Simulation summary

Q: What does PBE give for an atomically thin sheet of Al2SeS (under an in-plane biaxial strain of +1%) (remark: without LO-TO splitting)?
A: The ω_max(Γ) is 460 cm-1.

Task: estimate the PET-OMat-S+D3(BJ) (machine-learned potential) result for InGaS2 [P6_3mc, hexagonal] (remark: without LO-TO splitting).
Answer: ω_max(Γ) 318 cm-1

Q: What does PET-OMat-S (machine-learned potential) give for In6GaAlN8 [P3m1] (remark: without LO-TO splitting)?
A: The ω_max(Γ) is 645 cm-1.

Task: estimate the PET-OMat-S (machine-learned potential) result for Si2CGe [P3m1, trigonal] (-3.6% strain along [0001], no Poisson relaxation) (remark: without LO-TO splitting).
Answer: ω_max(Γ) 762 cm-1

Task: estimate the PBEsol result for CdZn3Te4 [P3m1, trigonal] ((0001) biaxial strain, ε = +1.2%) (remark: without LO-TO splitting).
Answer: ω_max(Γ) 190 cm-1

Q: What does r2SCAN give for ZnCdGaAl3O8 [R3m] (+0.75% biaxial strain in the (0001) plane) (remark: without LO-TO splitting)?
A: The ω_max(Γ) is 810 cm-1.

Task: estimate the PBE result for NiCuZn2 [Pmmm, orthorhombic] ((010) biaxial strain, ε = -1.2%) (remark: without LO-TO splitting).
Answer: ω_max(Γ) 229 cm-1

Q: What does PBE give for CaC2-type BaC2 (remark: without LO-TO splitting)?
A: The ω_max(Γ) is 1846 cm-1.
When it is measured, the highest zone-centre phonon is 1833 cm⁻¹ (Raman).

Q: What does MACE-MPA-0+D3(BJ) (machine-learned potential) give for LaScIn2O6 [P-3m1, trigonal] (remark: without LO-TO splitting)?
A: The ω_max(Γ) is 609 cm-1.

Q: What does MACE-MPA-0 (machine-learned potential) give for TaMoN2 [P4/mmm, tetragonal] (remark: without LO-TO splitting)?
A: The ω_max(Γ) is 325 cm-1.

Task: estimate the PBEsol result for AlAs [P6_3mc, hexagonal] (lattice parameters set to AlP values) (remark: without LO-TO splitting).
Answer: ω_max(Γ) 409 cm-1
In the lab, unstrained AlAs (zinc blende, F-43m) shows a highest zone-centre phonon of 363 cm⁻¹ (Raman).

Task: estimate the r2SCAN result for rutile GeO2 [P42/mnm] (+1.6% biaxial strain in the (001) plane) (remark: without LO-TO splitting).
Answer: ω_max(Γ) 826 cm-1
In the lab, unstrained GeO2 (rutile, P42/mnm) shows a highest zone-centre phonon of 870 cm⁻¹ (B2g Raman).

Q: What does MACE-MPA-0 (machine-learned potential) give for SnCSi2O8 [Imm2, orthorhombic] (remark: without LO-TO splitting)?
A: The ω_max(Γ) is 2388 cm-1.

Task: estimate the SevenNet-0 (machine-learned potential) result for LaBiAl2O6 [P-3m1] (remark: without LO-TO splitting).
Answer: ω_max(Γ) 824 cm-1

Task: estimate the MACE-MPA-0 (machine-learned potential) result for Co4Ag5Sn3 [P3m1, trigonal] (remark: without LO-TO splitting).
Answer: ω_max(Γ) 198 cm-1

Q: What does MACE-MPA-0 (machine-learned potential) give for In2NAs [Pmn2_1, orthorhombic] ((001) biaxial strain, ε = +1.2%) (remark: without LO-TO splitting)?
A: The ω_max(Γ) is 458 cm-1.

Q: What does PBEsol give for B2 KI (+2.4% (110) biaxial strain, out-of-plane dimension fixed) (remark: without LO-TO splitting)?
A: The ω_max(Γ) is 70 cm-1.
In the lab, KI (Fm-3m) shows a highest zone-centre phonon of 101 cm⁻¹ (film, far-infrared transmission).

Task: estimate the PET-MAD-S 1.6 (machine-learned potential) result for ZrWS4 [Pc] (remark: without LO-TO splitting).
Answer: ω_max(Γ) 440 cm-1

Q: What does PBE give for B1 HfC (uniaxial [001] strain of -1%) (remark: without LO-TO splitting)?
A: The ω_max(Γ) is 464 cm-1.

Task: estimate the SevenNet-0 (machine-learned potential) result for ScGaAl2O6 [R3, rhombohedral] (remark: without LO-TO splitting).
Answer: ω_max(Γ) 682 cm-1

Q: What does r2SCAN+D3(BJ) give for LuCu2InO4 [P-3m1, trigonal] (remark: without LO-TO splitting)?
A: The ω_max(Γ) is 746 cm-1.

Q: What does SevenNet-0+D3(BJ) (machine-learned potential) give for SnZnO2 [P4mm, tetragonal] (remark: doubtful: it relaxed to a cell whose proportions differ from the given one's by over 8%; without LO-TO splitting)?
A: The ω_max(Γ) is 472 cm-1.

Q: What does PET-OMat-S (machine-learned potential) give for GaAlTe3 [Imma, orthorhombic] (remark: without LO-TO splitting)?
A: The ω_max(Γ) is 302 cm-1.

Q: What does PET-OMat-S (machine-learned potential) give for W3Mo2N5 [Amm2, orthorhombic] (remark: without LO-TO splitting)?
A: The ω_max(Γ) is 572 cm-1.

Task: estimate the PBEsol result for stibiocolumbite (SbNbO4) ((001) biaxial strain, ε = +1%) (remark: without LO-TO splitting).
Answer: ω_max(Γ) 878 cm-1

Q: What does r2SCAN give for TiNbCN [P4/mmm, tetragonal] (lattice parameters set to HfNbCN values) (remark: without LO-TO splitting)?
A: The ω_max(Γ) is 506 cm-1.

Q: What does MACE-MPA-0 (machine-learned potential) give for Sb4O4SeTe [C2/m] (remark: without LO-TO splitting)?
A: The ω_max(Γ) is 423 cm-1.

Task: estimate the PBEsol result for WNi2Al [Fm-3m] (at 4 GPa) (remark: without LO-TO splitting).
Answer: ω_max(Γ) 320 cm-1

Q: What does GFN1-xTB (tight binding) give for hexagonal-diamond Ge [P6_3/mmc, hexagonal] (remark: without LO-TO splitting)?
A: The ω_max(Γ) is 231 cm-1.
Experiment gives Ge (P63/mmc) a highest zone-centre phonon of 299 cm⁻¹ (4-layer polytype, powder, Raman).

Task: estimate the PBEsol result for CaPd2As2 [I4/mmm, tetragonal] ((001) biaxial strain, ε = +1%) (remark: without LO-TO splitting).
Answer: ω_max(Γ) 246 cm-1

Task: estimate the PBE result for HfTiO4 [P-4m2, tetragonal] (lattice parameters set to HfZrO4 values) (remark: without LO-TO splitting).
Answer: ω_max(Γ) 610 cm-1

Task: estimate the LDA result for TiO2 [P3_121, trigonal] (remark: without LO-TO splitting).
Answer: ω_max(Γ) 998 cm-1
As measured, TiO2 (rutile, P42/mnm) has a highest zone-centre phonon of 826 cm⁻¹ (single crystal, B2g mode).